evGW@r²SCAN run on TlI-type tin(II) sulfide, +2% biaxial strain in the (010) plane finished: calculated VBM–CBM gap = 1.3 eV [expt.: unstrained SnS (Pnma): band gap 1.1 eV]
PBEsol run on rhombohedral ErNiO2 (R-3m) (remark: not the ground state) finished: ρ = 7.351 g cm⁻³, average nearest-neighbor distance = 1.893 Å, lattice parameter along the a axis = 3.475 Å, c-axis length = 16.72 Å, mean distance d_avg of the 6 nearest atoms from the Er site = 2.246 Å
PBEsol run on rhombohedral MgCdZn5O7 (R3m) finished: lattice parameter along the a axis = 3.260 Å, c-axis length = 56.62 Å, ρ = 5.502 g cm⁻³, average nearest-neighbor distance = 1.979 Å
LDA run on trigonal ordered MoS1.75Te0.25 (P3m1) (remark: doubtful: it includes the strain energy of another functional's geometry) finished: heat of formation = -0.9 eV atom⁻¹
LDA run on tetragonal UGeSe (I4/mmm) finished: heat of formation = -0.7 eV atom⁻¹
MACE-MPA-0 (machine-learned potential) run on CdPb4Se5 (I4/mmm), -1% biaxial strain in the (110) plane finished: cell volume per atom = 29 Å^3/atom
PBEsol run on rhombohedral LuCr2AlO6 (R3) finished: cell volume per atom = 10 Å^3/atom
MACE-MPA-0 (machine-learned potential) run on trigonal BaLaP2O8 (P-3m1) finished: cell volume per atom = 18 Å^3/atom
MS-B86bl run on trigonal AgCuIn2Bi4 (P3m1) finished: DOS within ~0.2 eV of E_F = 0.511 states/eV per atom
BLYP run on orthorhombic Ga2TaSbO8 (Cmmm) finished: calculated lowest direct band-gap energy E_dir = 1.663 eV
RPA@PBEsol run on Pd2NiSi2 (P3m1) (remark: doubtful: it includes the strain energy of another functional's geometry) finished: heat of formation = -0.1 eV atom⁻¹
PET-OMat-S (machine-learned potential) run on Y2Co8SiGe (Immm) finished: cell volume per atom = 14 Å^3/atom
HSE12s run on Cs2AgBiCl6 (P4/mmm), P4/mmm order with 67% unlike pairs (remark: doubtful: it includes the strain energy of another functional's geometry) finished: energy difference ΔE with respect to the Fm-3m ordered configuration = 46.40 meV per atom
PET-OMAD-S (machine-learned potential) run on Sr2GePtO6 (Fm-3m) finished: softest optical mode frequency at q = 0 (negative if unstable) = -202.4 cm-1
r²SCAN+rVV10+SOC run on CaIn2Sb (P4/mmm), at 1.5 GPa finished: DOS within ~0.2 eV of E_F = 0.396 states/eV per atom, Fermi velocity averaged over the Fermi surface = 8.228 10⁵ m/s
r²SCAN run on rhombohedral ordered Mg0.8Zn0.2Se0.2Te0.8 (R3m) finished: harmonic average of the effective mass of holes over crystal directions = 0.420 mₑ
LDA run on orthorhombic lead sulphide (PbS) (Amm2) finished: cell volume per atom = 27 Å^3/atom [expt.: PbS (Fm-3m): volume 26.06 Å³/atom (250 K, diffraction)]
r²SCAN run on monoclinic ordered Sn0.45Ge0.15Si0.4 (C2), +2% uniaxial strain along [001] finished: energy difference ΔE with respect to the unstrained lattice = 2.637 meV per atom, longitudinal stress in uniaxial tension (+) or compression (−) = 1.623 GPa
r²SCAN run on tetragonal In3Sb2As (I4/mmm), +0.8% uniaxial strain along [110] finished: calculated VBM–CBM gap = 0.0 eV
r²SCAN+D3(BJ) run on monoclinic C4H8N2O4 (C2/m), +3.6% shear strain between [100] and [010] (remark: doubtful) finished: effective mass of electrons = 1.81 mₑ
HSE06 run on InSb (P-6m2) finished: cell volume per atom = 27 Å^3/atom [expt.: InSb (F-43m): volume 33.85 Å³/atom (diffraction)]
HLE17 run on 2H-tungsten telluride (P63/mmc), +1.5% uniaxial strain along [11-20], other dimensions held finished: 50th-percentile optical transition energy = 3.090 eV
r²SCAN run on triclinic CuAgAl2Te4 (P1) finished: cell volume per atom = 29 Å^3/atom
PBEsol run on rhombohedral Ba2ZnTeO6 (R-3m) finished: calculated VBM–CBM gap = 2.0 eV [expt.: band gap 3.52 eV (12-layer polytype, powder, UV-visible absorption)]
AM05 run on cubic KLaTa2O6 (Fm-3m) (remark: doubtful: it includes the strain energy of another functional's geometry) finished: heat of formation = -2.7 eV atom⁻¹
PBEsol run on rhombohedral ordered Mg0.25Hg0.5Zn0.25S (R3m) finished: lattice parameter along the a axis = 4.025 Å, c-axis length = 39.50 Å, ρ = 5.566 g cm⁻³, average nearest-neighbor distance = 2.426 Å
r²SCAN run on Hg4ZnS4Se (R3m), on the lattice of Cd4ZnS4Se finished: average nearest-neighbor distance = 2.485 Å, mean distance d_avg of the 4 nearest atoms from the Hg site = 2.551 Å
PBEsol+DMFT run on rhombohedral Fe3Pb2 (R-3m) finished: maximum dynamically screened moment of a d shell in the paramagnetic state = 1.804 Bohr magnetons, max. instantaneous d moment = 2.335 Bohr magnetons, m*/m_band = 4.657
mBJ run on orthorhombic ordered MgS0.25Se0.5Te0.25 (Pmm2), at 2 GPa finished: effective mass of electrons = 0.32 mₑ
PBEsol run on tetragonal CsKSe (P4/nmm) (remark: without LO-TO splitting) finished: highest Γ-point phonon frequency = 147 cm-1
LDA run on V2WAl (P42/mmc) finished: cell volume per atom = 14 Å^3/atom
TASK run on InGaS3 (Cmc21), -1% uniaxial strain along [001] finished: calculated lowest direct band-gap energy E_dir = 3.191 eV [expt.: unstrained InGaS3 (P61): band gap 2.73 eV (imaging spectroscopic ellipsometry)]